TaW<sub>4</sub>IrB<sub>2</sub> (space group I4/mcm) by GGA-PBE => heat of formation -0.22 eV/atom
AgFeI<sub>4</sub> (space group I-42m) by r2SCAN+rVV10 => heat of formation -0.30 eV/atom
Ca3GdMg4 (space group Im-3m) by GGA-PBE => heat of formation -0.09 eV/atom
K<sub>2</sub>Pt<sub>3</sub>Au (space group Cmcm) by r²SCAN => heat of formation -0.21 eV/atom
SbB3S6 (space group R3) by r²SCAN => heat of formation -0.42 eV/atom
As<sub>2</sub>S<sub>3</sub> (space group P31m) by vdW-DF-cx => heat of formation -0.12 eV/atom [experiment: As2S3 (P21/c): formation enthalpy = -91.61 kJ/mol (298 K, fluorine bomb calorimetry)]
Eu2SF2 (space group P-3m1) by r2SCAN+rVV10 => heat of formation -3.46 eV/atom
LaAuSi (space group P213) by r²SCAN => heat of formation -0.85 eV/atom
Ra3Mn4O9 (space group P-6m2) by r2SCAN+U => heat of formation -2.33 eV/atom
Ru<sub>3</sub>Al<sub>2</sub>B<sub>2</sub> (space group Cmmm) by r²SCAN => heat of formation -0.51 eV/atom
LiCr<sub>3</sub>O<sub>8</sub> (space group Pnnm) by r2SCAN+U => heat of formation -1.92 eV/atom
Hg2Pt3O8 (space group C2/m) by r²SCAN => heat of formation -0.55 eV/atom
HgBrCl (space group Pnma) by r2SCAN+rVV10 => heat of formation -0.68 eV/atom
Li<sub>8</sub>Tc<sub>6</sub>O<sub>25</sub> (space group P1), nonmagnetic calculation by r²SCAN => heat of formation -1.79 eV/atom
BaWSiN<sub>4</sub> (space group I-4) by HSE => heat of formation -0.95 eV/atom
Ru2MoSb (space group I4/mmm), no spin by r²SCAN => heat of formation 0.13 eV/atom
CaCuAsF (space group P4/nmm) by r²SCAN => heat of formation -1.92 eV/atom
ScCoBe<sub>4</sub> (space group Cmmm) by r²SCAN => heat of formation -0.21 eV/atom
Rh<sub>2</sub>TeBr<sub>5</sub> (space group P-1) by r2SCAN+D4 => heat of formation -0.53 eV/atom
ZnFe<sub>2</sub>O<sub>4</sub> (space group R3m) by r²SCAN => heat of formation -1.64 eV/atom [experiment: ZnFe2O4 (Fd-3m): formation enthalpy = -1169.4 kJ/mol]
RbAuBr<sub>4</sub> (space group P2<sub>1</sub>/c) by GGA-PBEsol => heat of formation -0.74 eV/atom [experiment: formation enthalpy = -497.5 kJ/mol (isoperibol solution calorimetry)]
Fe<sub>8</sub>Si<sub>3</sub>O<sub>16</sub> (space group Pm) by HSE => heat of formation -2.05 eV/atom
YBiS<sub>3</sub> (space group Pnma) by r2SCAN+D4 => heat of formation -1.43 eV/atom
NaCoPO<sub>4</sub> (space group P2<sub>1</sub>) by GGA-PBE => heat of formation -1.82 eV/atom
Na<sub>3</sub>Mn<sub>2</sub>Cl<sub>5</sub>F<sub>2</sub> (space group C2/m) by r2SCAN+U => heat of formation -2.14 eV/atom
K<sub>2</sub>MgPb (space group Cmcm) by r²SCAN => heat of formation -0.24 eV/atom
Rb<sub>2</sub>MnCl<sub>5</sub> (space group P4/mmm) by r2SCANh => heat of formation -1.88 eV/atom
Li<sub>2</sub>BaGeSe<sub>4</sub> (space group I-42m), nonmagnetic calculation by GGA-PBE => heat of formation -1.17 eV/atom
Cs<sub>2</sub>KOsO<sub>4</sub>(O<sub>2</sub>) (space group Imm2) by r²SCAN => heat of formation -1.38 eV/atom
Np<sub>2</sub>Rh<sub>2</sub>In (space group P4/mbm) by r²SCAN => heat of formation -0.69 eV/atom
defect zinc-blende C<sub>3</sub>N<sub>4</sub> by r²SCAN => heat of formation 0.67 eV/atom
AgRhTiS<sub>4</sub> (space group Imma) by r²SCAN => heat of formation -0.89 eV/atom